First-principles data

- monoclinic Tl3BiPo (space group P2_1/m): r2SCAN+rVV10 volume 34.5 Å³/atom
- trigonal Ba3Pb2ThO9 (space group P-3m1): r²SCAN volume 16.9 Å³/atom
- Na4Zr2Si3O12 (space group R-3c): r²SCAN volume 12.9 Å³/atom; vs experimental value: volume = 12.87 Å³/atom (diffraction)
- tetragonal SrRh4As2 (space group P4_2/mnm): r²SCAN volume 16.8 Å³/atom
- La3NpO6Cl3 (space group P63/m): r²SCAN volume 17.0 Å³/atom
- trigonal Mg3Pd2Pt (space group P-3m1): r²SCAN volume 15.6 Å³/atom
- Nd4Re2O11 (space group P42/n): r²SCAN volume 13.4 Å³/atom; vs experimental value: volume = 13.23 Å³/atom (diffraction)
- monoclinic Zr4InAl (space group C2/m): r²SCAN volume 21.6 Å³/atom
- monoclinic NaCeVO5 (space group C2/c): r²SCAN volume 15.4 Å³/atom
- Hg (space group R-3m): r²SCAN volume 27.0 Å³/atom; vs experimental value: volume = 23.35 Å³/atom (diffraction)
- orthorhombic LaMnInTe3 (space group Pnma): r2SCAN+rVV10 volume 32.0 Å³/atom
- Sc8Ge3Te4S (space group R-3m): r²SCAN volume 22.9 Å³/atom
- monoclinic Ge2BrCl3 (space group C2/m): r2SCAN+rVV10 volume 28.4 Å³/atom
- tetragonal NbV2Sb (space group P4_2/mmc): r²SCAN volume 16.2 Å³/atom
- type-II clathrate elemental silicon: r²SCAN volume 23.3 Å³/atom; vs experimental value: Si (Ia-3): volume = 18.26 Å³/atom (diffraction)
- CuInI4 (space group I-4): r2SCAN+rVV10 volume 37.3 Å³/atom